Simulation summary

AcCmN$_2$ (R$\bar{3}$m); HSE06; calculated E$_g$: 0.0 eV
BrCdIO$_2$Sn$_2$ (Cm); r2SCAN+rVV10; calculated E$_g$: 1.9 eV
At$_4$CuIn (I$\bar{4}$); HSE06; calculated E$_g$: 1.6 eV
Ba$_2$CaWO$_6$ (barium calcium tungstate) (I4/m); HSE06; calculated E$_g$: 4.3 eV [expt.: optical gap 3.6 eV (at room temperature, from the onset of optical absorption)]
Cs$_2$F$_6$MgRb (Fm$\bar{3}$m); r2SCAN; calculated E$_g$: 0.1 eV
B$_2$Rh$_3$Sr (P6/mmm); r2SCAN; calculated E$_g$: 0.0 eV
Cm(CO3)2 (Cc); HSE06; calculated E$_g$: 0.8 eV
AcCe$_2$LaN$_4$ (P2/m); HSE06; calculated E$_g$: 0.0 eV
HfMoO4 (C2/m); r2SCAN+U; calculated E$_g$: 1.6 eV
Li4YbN2 (I41/amd); HSE06; calculated E$_g$: 0.8 eV
Ti3W2O12 (Pbcn); HSE06; calculated E$_g$: 3.7 eV
BiPdRh (P4/nmm); HSE06; calculated E$_g$: 0.0 eV
TaRh2Ir (P4/mmm); r2SCAN; calculated E$_g$: 0.0 eV
Ag$_3$Br$_8$CdK$_3$ (R$\bar{3}$m); r2SCAN+rVV10; calculated E$_g$: 2.7 eV
Br$_3$Ca$_2$Cl (P$\bar{3}$m1); HSE06; calculated E$_g$: 6.0 eV
CeCdBi2 (I4/mmm); r2SCAN+rVV10; calculated E$_g$: 0.0 eV
MnNa$_4$O$_6$Sb (P1); HSE06; calculated E$_g$: 2.9 eV
Co2HfGa (Fm-3m); r2SCAN; calculated E$_g$: 0.0 eV
1T-palladium diselenide (P$\bar{3}$m1); HSE06; calculated E$_g$: 0.0 eV [expt.: PdSe2 (layered pentagonal, Pbca): band gap 0.5 eV (optical transmission and reflection)]
Cl$_6$Na$_2$RbSb (R3); HSE06; calculated E$_g$: 4.5 eV
Al$_4$Cu$_7$Ga (P$\bar{1}$); r2SCAN; calculated E$_g$: 0.0 eV
orthorhombic Sr2Si (Pnma); r2SCAN; calculated E$_g$: 0.6 eV
Al$_2$CuSSe$_3$ (P1); HSE06; calculated E$_g$: 0.4 eV
Cs$_2$F$_6$Hg (P6$_3$mc); HSE06; calculated E$_g$: 2.6 eV
Cl$_6$NbO$_4$Pr$_3$ (P6$_3$/m); HSE06 (remark: 4f levels left out); calculated E$_g$: 4.5 eV
C10H20MgO12 (P-1); HSE06; calculated E$_g$: 4.2 eV
rhombohedral cerium(III) oxyfluoride; r2SCAN+U; calculated E$_g$: 1.4 eV
Ag$_4$In$_5$La$_2$ (Immm); r2SCAN; calculated E$_g$: 0.0 eV
Ca2NiSi2 (C2/m); r2SCAN; calculated E$_g$: 0.0 eV
AgP$_{14}$Sn (Pnma); r2SCAN; calculated E$_g$: 0.0 eV
Ba$_2$ClO$_3$Sc (P4/nmm); HSE06; calculated E$_g$: 5.0 eV
Pt3V2Se8 (Pbam); HSE06; calculated E$_g$: 0.8 eV